Calculated properties

rock-salt silver(I) chloride (space group Fm-3m) / PBE0 / volume: 22.0 Å³/atom [experimental value: volume 21.33 Å³/atom (diffraction)]
orthorhombic germanium(IV) sulfide (space group Fdd2) / r2SCAN+rVV10 / volume: 25.4 Å³/atom [experimental value: volume 24.82 Å³/atom (diffraction)]